hybrid DFT (HSE06) gives TiGe$_2$ (I4/mmm) (remark: without LO-TO splitting) a highest phonon wavenumber at q = 0 (without LO–TO splitting) of 196 1/cm. DFT-PBEsol predicts that AgSnGaF6 (P312) (remark: without LO-TO splitting) has a highest phonon wavenumber at q = 0 (without LO–TO splitting) of 489 1/cm. DFT (LDA) gives Ba$_2$Mg$_3$Ge (R$\bar{3}$m) (remark: without LO-TO splitting) a highest phonon wavenumber at q = 0 (without LO–TO splitting) of 297 1/cm. DFT-PBEsol predicts that chalcostibite CuSbS$_2$ (remark: without LO-TO splitting) has a highest phonon wavenumber at q = 0 (without LO–TO splitting) of 343 1/cm. When CuSbS2 (orthorhombic chalcostibite, Pnma) is measured, the highest zone-centre phonon is 332 cm⁻¹ (film, Raman spectroscopy). DFT-PBEsol predicts that NiAs-type ScTe (P6$_3$/mmc) (-1% biaxial strain in the (11-20) plane) (remark: without LO-TO splitting) has a highest phonon wavenumber at q = 0 (without LO–TO splitting) of 233 1/cm. MACE-MPA-0 (machine-learned potential) predicts that Ti4N3 (Cmmm) (-2.25% uniaxial strain along [010]) (remark: without LO-TO splitting) has a highest phonon wavenumber at q = 0 (without LO–TO splitting) of 608 1/cm. PET-OMat-S (machine-learned potential) gives SrPdGa3 (I4mm) (remark: without LO-TO splitting) a highest phonon wavenumber at q = 0 (without LO–TO splitting) of 191 1/cm. EAM (force field) predicts that PdPtAuCu$_2$ (Cm) (at 2.5 GPa) (remark: without LO-TO splitting) has a highest phonon wavenumber at q = 0 (without LO–TO splitting) of 207 1/cm. DFT-PBEsol gives CaCuPtSi2 (I-4m2) (+1.2% biaxial strain in the (001) plane) (remark: without LO-TO splitting) a highest phonon wavenumber at q = 0 (without LO–TO splitting) of 407 1/cm. PET-OMat-S (machine-learned potential) predicts that ordered PbSe$_{0.2}$Te$_{0.8}$ (C2/m) (remark: without LO-TO splitting) has a highest phonon wavenumber at q = 0 (without LO–TO splitting) of 107 1/cm. DFT-PBEsol gives InAlSe2 (Cc) (remark: without LO-TO splitting) a highest phonon wavenumber at q = 0 (without LO–TO splitting) of 368 1/cm. optPBE-vdW gives Mg$_2$LaHgP$_3$ (P6$_3$/mmc) (+2.4% uniaxial strain along [11-20]) (remark: doubtful: differences from other cells or methods may come from unequal k-meshes, smearings or other settings; without LO-TO splitting) a highest phonon wavenumber at q = 0 (without LO–TO splitting) of 382 1/cm. DFT-PBEsol predicts that Rb$_2$PdF$_3$Cl (Amm2) (+2.25% shear strain between [001] and [010]) (remark: without LO-TO splitting) has a highest phonon wavenumber at q = 0 (without LO–TO splitting) of 510 1/cm. DFT (r2SCAN) gives vacancy-ordered double perovskite Rb$_2$TiCl$_6$ (remark: without LO-TO splitting) a highest phonon wavenumber at q = 0 (without LO–TO splitting) of 329 1/cm. DFT-PBEsol predicts that Pd2P (Fm-3m) (remark: without LO-TO splitting) has a highest phonon wavenumber at q = 0 (without LO–TO splitting) of 277 1/cm. PET-OMat-S (machine-learned potential) gives VZn$_5$ (P2/m) (on the lattice of ZrZn5) (remark: without LO-TO splitting) a highest phonon wavenumber at q = 0 (without LO–TO splitting) of 191 1/cm.